First-principles data

With rev-vdW-DF2, we obtain for SiC (R3m, no. 160) a lattice parameter along the a axis of 3.095 Å, a unit-cell edge length c of 21.76 Å, a volumetric mass density of 2.212 g/cm³, a mean nearest-neighbour distance of 1.787 Å and a d_min(Si–any atom) of 1.787 Å. Experimentally, SiC (phase not stated) has a density of 3200 kg/m³ (filament).
Calculations on Zn3Cd2MgO6 (Cm, no. 8) (at a pressure of 10 GPa) with r²SCAN yield a lattice parameter along the a axis of 12.15 Å, a unit-cell parameter b of 3.261 Å, a unit-cell edge length c of 7.724 Å, a volumetric mass density of 6.050 g/cm³, a mean nearest-neighbour distance of 1.965 Å and a minimum distance from O to its nearest neighbors of 1.919 Å.
With GGA-PBEsol, we obtain for AlMn2As3 (P-6m2, no. 187) (at a pressure of 9 GPa) a lattice parameter along the a axis of 3.755 Å, a unit-cell edge length c of 7.060 Å, a volumetric mass density of 6.967 g/cm³, a mean nearest-neighbour distance of 2.350 Å, a minimum distance from Mn to its nearest neighbors of 2.271 Å and a maximum first-shell Mn–neighbour separation r_max of 2.447 Å.
With GGA-PBE, we obtain for NiDy3Ge2 (Pnma, no. 62) a lattice parameter along the a axis of 11.38 Å, a unit-cell parameter b of 4.163 Å and a unit-cell edge length c of 11.31 Å.
With GGA-PBE, we obtain for HgCdSTe (Pmm2, no. 25) (-1% biaxial strain parallel to (001)) a lattice parameter along the a axis of 4.420 Å, a unit-cell parameter b of 4.431 Å, a unit-cell edge length c of 12.67 Å, a volumetric mass density of 6.326 g/cm³, a mean nearest-neighbour distance of 2.695 Å and a minimum distance from S to its nearest neighbors of 2.596 Å.
Calculations on TlScS2 (P6_3/mmc, no. 194) with r²SCAN yield a lattice parameter along the a axis of 3.789 Å, a unit-cell edge length c of 14.96 Å, a volumetric mass density of 5.596 g/cm³ and a mean nearest-neighbour distance of 2.753 Å. In experiments on it, a = 3.761, c = 14.942 Å (powder).
With GGA-PBE, we obtain for WHfO5 (Pm, no. 6) (+3% biaxial strain parallel to (100)) a lattice parameter along the a axis of 3.877 Å, a unit-cell parameter b of 3.940 Å, a unit-cell edge length c of 6.861 Å, a volumetric mass density of 7.190 g/cm³, a mean nearest-neighbour distance of 1.925 Å and a minimum distance from W to its nearest neighbors of 1.800 Å.
With GGA-PBEsol, we obtain for Si2N2O (Cmc21) (+1% uniaxial strain along [001]) a lattice parameter along the a axis of 8.918 Å, a unit-cell parameter b of 5.516 Å, a unit-cell edge length c of 4.916 Å, a volumetric mass density of 2.751 g/cm³, a mean nearest-neighbour distance of 1.672 Å and a minimum distance from N to its nearest neighbors of 1.732 Å. Measurements on Si2N2O (Cmc21) find a = 8.891, b = 5.478, c = 4.83 Å (diffraction, on the paper's own axes). Measurements on unstrained Si2N2O (sinoite, Cmc21) find a density of 2.84 g/cm³ (calculated density).
Calculations on AlBN2 (P3m1, no. 156) (at a pressure of 2 GPa) with GGA-PBEsol yield a lattice parameter along the a axis of 2.843 Å, a unit-cell edge length c of 4.660 Å, a volumetric mass density of 3.350 g/cm³, a mean nearest-neighbour distance of 1.638 Å, a minimum distance from N to its nearest neighbors of 1.515 Å and a maximum first-shell N–neighbour separation r_max of 1.886 Å.
Calculations on Ag3BO3 (R32, no. 155) (under uniaxial strain of +1.2% in the [0001] direction) with r²SCAN yield a lattice parameter along the a axis of 10.05 Å, a unit-cell edge length c of 3.222 Å, a volumetric mass density of 6.758 g/cm³, a mean nearest-neighbour distance of 1.717 Å, a minimum distance from B to its nearest neighbors of 1.375 Å and a maximum first-shell B–neighbour separation r_max of 1.375 Å. Experimentally, unstrained Ag3BO3 (R32) has a = 9.873, c = 3.381 Å (single crystal, X-ray diffraction).
With r²SCAN, we obtain for ZrNb2N3 (Immm) (-1% biaxial strain in the (001) plane) a lattice parameter along the a axis of 3.120 Å, a unit-cell parameter b of 4.395 Å, a unit-cell edge length c of 9.723 Å, a volumetric mass density of 7.946 g/cm³, a mean nearest-neighbour distance of 2.198 Å and a minimum distance from Zr to its nearest neighbors of 2.198 Å.
Calculations on TaCrTe4 (P2/m, no. 10) (AFM, alternating (100) planes) with rev-vdW-DF2 yield a lattice parameter along the a axis of 6.392 Å, a unit-cell parameter b of 3.746 Å, a unit-cell edge length c of 6.687 Å, a volumetric mass density of 7.709 g/cm³ and a mean nearest-neighbour distance of 2.723 Å.
With GGA-PBE, we obtain for ZrTi3Si4 (Pm) a lattice parameter along the a axis of 5.099 Å, a unit-cell parameter b of 3.687 Å, a unit-cell edge length c of 6.674 Å, a volumetric mass density of 4.595 g/cm³, a mean nearest-neighbour distance of 2.518 Å and a β angle of the conventional unit cell of 90.61 deg.
Calculations on CdFeCoF6 (C2/c) with PBE+U yield a lattice parameter along the a axis of 5.377 Å, a unit-cell parameter b of 9.473 Å, a unit-cell edge length c of 9.605 Å and a β angle of the conventional unit cell of 90.30 deg.
Calculations on alpha-Sn with r²SCAN yield a lattice parameter along the a axis of 6.568 Å, a volumetric mass density of 5.566 g/cm³, a mean nearest-neighbour distance of 2.844 Å and a d_min(Sn–any atom) of 2.844 Å. Measurements on Sn (Fd-3m) find a = 6.489 Å (alpha) and a density of 5.765 g/cm³ (diamond, 293 K).
With GGA-PBE, we obtain for TiO2 (Pnma) a lattice parameter along the a axis of 5.982 Å, a unit-cell parameter b of 3.772 Å, a unit-cell edge length c of 9.066 Å, a volumetric mass density of 2.593 g/cm³, a mean nearest-neighbour distance of 1.843 Å and a minimum distance from Ti to its nearest neighbors of 1.788 Å. When TiO2 (phase not stated) is measured, the density is 4.25 g/cm³ (theoretical density).